First-principles data

formula; symmetry; case; functional; remark; result; experiment
NiCoRuSi6; P3m1, No. 156; -; DFT (r2SCAN); -; density of states N(E) averaged over approximately EF ± 0.2 eV 0.323 states/eV per atom; -
PbGe3Se4; Pm, No. 6; biaxial ε∥ = +3%, (001) plane; r2SCAN+rVV10; -; electron effective mass 0.32 m_0; -
InGaSSe; -; sheet, -1% biaxial strain in its plane; DFT (PBEsol); doubtful; mh* (harmonic average over directions) 0.384 m_0; -
HgGeO3; R32, No. 155; biaxial ε∥ = -3%, (0001) plane; PET-MAD-S 1.6 (machine-learned potential); -; "strain energy 27.85 meV atom⁻¹; mean in-plane stress (negative in compression) -12.74 GPa"; -
TiSiC2; P3m1, No. 156; -; SCAN; doubtful: it includes the strain energy of another functional's geometry; formation enthalpy -0.26 eV per atom; -
Fe2ZnSe4; Fd-3m, No. 227; FM ordering; DFT (PBE); doubtful: the average over energy may be far from the value at the Fermi level itself, and can even change the other way; "density of states N(E) averaged over approximately EF ± 0.4 eV 0.882 states/eV per atom; spin polarization ratio near the Fermi energy -71.82 %"; -
CaF2; P4_2/mnm, No. 136; biaxial ε∥ = +3.6%, (001) plane; DFT (LDA); -; volume per atom 15.6 Å^3/atom; unstrained CaF2 (Fm-3m): volume = 13.59 Å³/atom (diffraction)
WSeTe; P-6m2; -0.75% biaxial strain in the (0001) plane; r2SCAN+D3(BJ); -; electron effective mass 0.44 m_0; -
FeCuC2O6; R-3, No. 148; in the unit cell of MnFeC2O6; r2SCAN+rVV10; -; max. atomic spin moment ms 3.820 μB; -
CoNi3Ge2Si2; Pm; +0.5% biaxial strain in the (001) plane; DFT (PBEsol); -; volume per atom 12.4 Å^3/atom; -
vacancy-ordered double perovskite TiCs2Cl6; -; under 1.5 GPa pressure; DFT (PBE); -; theoretical Eg (direct) 2.242 eV; -
TaP; I41md; -0.8% uniaxial strain along [100]; PET-OMAD-S (machine-learned potential); -; min. optical phonon freq. at Γ (imag. as negative) 133.8 1/cm; -
ordered Sn0.5Si0.5C; R3m, No. 160; -; DFT (PBE); -; formation enthalpy 0.40 eV per atom; -
ordered In0.5Ga0.25Al0.25O; P-3m1, No. 164; -; DFT (LDA); doubtful: it includes the strain energy of another functional's geometry; formation enthalpy -2.07 eV per atom; -
ordered CuI0.25Cl0.75; P-43m, No. 215; -; GFN1-xTB (tight binding); -; electron effective mass 0.34 m_0; -
SiO2; Pna21; +1.2% uniaxial strain along [001]; DFT (PBEsol); -; volume per atom 15.1 Å^3/atom; unstrained SiO2 (P3221): volume = 12.56 Å³/atom (diffraction)
CdCsAs3O6; R3, No. 146; -; PBE0@PBE; -; theoretical band gap 4.54 eV; -
MgZnSSe; R3m; on the lattice of CdZnSSe; PET-MAD-S 1.6 (machine-learned potential); -; min. optical phonon freq. at Γ (imag. as negative) 78.79 1/cm; -
1T-NbTe2; P-3m1, No. 164; -; PBE+D3(BJ); -; ρλ figure of merit for c-axis transport 27.83 10⁻¹⁶ Ω m²; -
Ti3VSi2Ge2; Pm, No. 6; -; vdW-DF-cx; -; volume per atom 15.0 Å^3/atom; -
Sn4Cu; Ccce, No. 68; -; SCAN; -; volume per atom 23.8 Å^3/atom; -
Al3GaIn2N6; Cm, No. 8; biaxial ε∥ = -0.75%, (001) plane; HSE06@PBE; -; theoretical band gap 2.90 eV; -
FeCo3; Pmm2; -2% biaxial strain in the (010) plane; SevenNet-l3i5 (machine-learned potential); -; volume per atom 10.6 Å^3/atom; -
ordered GaP0.4As0.4Sb0.2; Imm2, No. 44; -; PET-MAD-S 1.6 (machine-learned potential); -; formation enthalpy -0.40 eV per atom; -
InTe; P63/mmc; on the lattice of InSe; DFT (LDA); -; min. optical phonon freq. at Γ (imag. as negative) 19.50 1/cm; -
ordered Bi2Se0.5S2.5; P2_1/m, No. 11; -; DFT (PBEsol); without LO-TO splitting; highest-frequency Γ mode without LO–TO splitting 280 1/cm; -
BiAuPI; R3m, No. 160; -; DFT (LDA); -; "density of states N(E) averaged over approximately EF ± 0.2 eV 0.154 states/eV per atom; avg. Fermi velocity vF 5.263 10⁵ m/s"; -
NiCoSi2; Pmc2_1, No. 26; biaxial ε∥ = -1.6%, (001) plane; DFT (PBEsol); -; "first-shell Ni bond distance (max.) 2.719 Å; lattice strain Δd/d0 of the (001) planes 1.583 %"; -
ordered In0.75Ga0.25Se; P3m1, No. 156; [1-100] axis strained uniaxially by -0.5%; PBE+D3(BJ); -; "mh* (harmonic average over directions) 0.128 m_0; strain energy 0.121 meV atom⁻¹; uniaxial stress σ (positive in tension) -0.287 GPa"; -
Pb6S5Se; C2/m, No. 12; -; DFT (PBEsol); -; formation enthalpy -0.55 eV per atom; -
Mn3BN3; P4/mmm, No. 123; in the unit cell of Zn3BN3; rVV10; -; net magnetization 1.69 μB/atom; -
Sr2HfZrO6; Pmm2; -; DFT (PBE); -; theoretical Eg (direct) 3.810 eV; -